Y2Sc3GaN6 (Cm, no. 8) was studied in MACE-MPA-0+D3(BJ) (machine-learned potential), where its mean atomic volume equals 12 Å³ per atom.
GaAl3As3Sb (Ima2) was studied in SevenNet-0 (machine-learned potential), where its mean atomic volume equals 25 Å³ per atom.
As measured, InN (P63mc) has a volume of 15.39 Å³/atom (diffraction). Within PBEsol+D3, wurtzite InN is found to have a mean atomic volume of 15 Å³ per atom.
Pd3Ni5Si8 (Cm, no. 8) (-1.5% uniaxial strain along [001]) was studied in DFT (LDA), where its mean atomic volume equals 13 Å³ per atom.
As measured, MgO (Fm-3m) has a volume of 9.33 Å³/atom (diffraction). Within DFT (LDA), sodalite-type MgO is found to have a mean atomic volume of 14 Å³ per atom.
Sn3SO6 (Cmcm) (at 2 GPa) was studied in DFT (LDA), where its mean atomic volume equals 15 Å³ per atom.
Experiment gives K4ZnAs2 (R-3m) a volume of 36.67 Å³/atom (293 K, diffraction). K4ZnAs2 (R-3m, no. 166) was studied in PET-MAD-S 1.6+D3(BJ) (machine-learned potential), where its mean atomic volume equals 35 Å³ per atom.
Within rev-vdW-DF2, WMoSe3Te (P3m1, no. 156) (-3% uniaxial strain along [1-100]) is found to have a mean atomic volume of 21 Å³ per atom.
PbGe9 (Imm2, no. 44) (-3% uniaxial strain along [100]) was studied in DFT-PBE, where its mean atomic volume equals 25 Å³ per atom.
Within DFT-PBE, LaBiFe2O6 (R3, no. 146) is found to have a mean atomic volume of 13 Å³ per atom.
Measurements on unstrained Si3N4 (P31c) find a volume of 10.49 Å³/atom (diffraction). α-Si3N4 (+1% biaxial strain in the (0001) plane) was studied in GFN1-xTB (tight binding), where its mean atomic volume equals 12 Å³ per atom.
When unstrained Co3S4 (Fd-3m) is measured, the volume is 14.91 Å³/atom (diffraction). Within DFT-PBE, Co3S4 (Fd-3m) (-2% biaxial strain in the (001) plane) is found to have a mean atomic volume of 14 Å³ per atom.
CuBiCl4 (C2/m) was studied in PBE+D4, where its mean atomic volume equals 26 Å³ per atom.
Within rev-vdW-DF2, W4S3Se2Te3 (Pm, no. 6) (-1.5% biaxial strain in the (001) plane) is found to have a mean atomic volume of 22 Å³ per atom.
Within PBE+D3(BJ), MgCaCl4 (P2/m) is found to have a mean atomic volume of 25 Å³ per atom.
AlScGaN3 (I4mm, no. 107) was studied in PET-OMAD-S (machine-learned potential), where its mean atomic volume equals 10 Å³ per atom.
HfZr4O10 (I4/m) (+0.5% biaxial strain in the (100) plane) was studied in DFT-PBE, where its mean atomic volume equals 11 Å³ per atom.
Within DFT-r2SCAN, ScAlN2 (P3m1) is found to have a mean atomic volume of 12 Å³ per atom.
As measured, AlSb (F-43m) has a volume of 28.86 Å³/atom (diffraction). Within DFT-r2SCAN, AlSb (P63/mmc, no. 194) is found to have a mean atomic volume of 23 Å³ per atom.
Mn2PCl (Cm, no. 8) (+1.2% biaxial strain in the (001) plane) was studied in DFT-PBEsol, where its mean atomic volume equals 15 Å³ per atom.
ZrTaMoSi6 (P2) was studied in DFT-r2SCAN, where its mean atomic volume equals 15 Å³ per atom.
Within DFT-r2SCAN, NaFeHf2O6 (Amm2, no. 38) (remark: not the ground state) is found to have a mean atomic volume of 14 Å³ per atom.
TiSiO4 (Cmmm) (+2.4% uniaxial strain along [100]) was studied in rigid-ion Morse (force field), where its mean atomic volume equals 9 Å³ per atom.
Within DFT (LDA), AgCu2In (R-3m) (at 4.5 GPa) is found to have a mean atomic volume of 14 Å³ per atom.